First-principles data

crystal, symmetry, method, remark, ΔEf [eV atom⁻¹], experimental value
Rh3Cu7, Cm, BEEF-vdW, doubtful: it includes the strain energy of another functional's geometry, 0.07, -
Pt3CuAl4, Pmmm, MS2, -, -0.78, -
Al4Ge4Te3S, Pm, PET-OMat-S+D3(BJ) (machine-learned potential), -, -0.31, -
Sn5HgSe6, #12, DFT (PBEsol), -, -0.38, -
Ti3MoCo3Al, P-6m2, r2SCAN meta-GGA, -, 0.06, -
Rb2ZnCdAs2, #115, DFT (PBEsol), -, -0.38, -
TaNb5As6, #38, DFT (PBEsol), -, -0.72, -
TiMnCoGa, F-43m, DFT-LDA, -, -0.40, -
ZnHfO3, #62, r2SCAN meta-GGA, -, -2.91, -
La2Ni2Au3, #12, MACE-MPA-0 (machine-learned potential), -, -0.57, -
TlLaIn2Cl6, R3, WC, doubtful: it includes the strain energy of another functional's geometry, -1.45, -
KCO2H, #63, DFT (PBEsol), -, -1.33, "formation enthalpy -679.7 kJ/mol (298.15 K, critically evaluated thermochemical data)"
SbGa4NAs4, #160, r2SCAN meta-GGA, -, -0.20, -
Np2S5, P42/nmc, DFT (PBEsol), -, -1.15, -
TaPbC2, #156, MACE-MPA-0 (machine-learned potential), doubtful: it includes the strain energy of another functional's geometry, 0.83, -
CoFe, #62, r2SCAN meta-GGA, -, 0.01, -
UPdSn, #194, DFT (PBEsol), -, -0.38, -
ZrTi2WC4, #12, HSE06 hybrid DFT, -, -0.75, -
La2C2N4ClF, #6, PET-MAD-S 1.6 (machine-learned potential), -, -1.68, -
Hf2Fe2Ir2AlGa, #115, DFT (PBEsol), -, -0.70, -
AsS (arsenic(II) sulfide), #194, PBEsol+D3, doubtful: it includes the strain energy of another functional's geometry, 0.13, "AsS (α, realgar, P21/c): formation enthalpy -0.165 eV/atom (298.15 K)"
In2TiFCl4, #123, DFT (PBEsol), -, -1.52, -
LiO2Br, Cmcm, MACE-MPA-0+D3(BJ) (machine-learned potential), -, -0.91, -
Mn2Co3Ni5, #123, MACE-MPA-0 (machine-learned potential), -, 0.01, -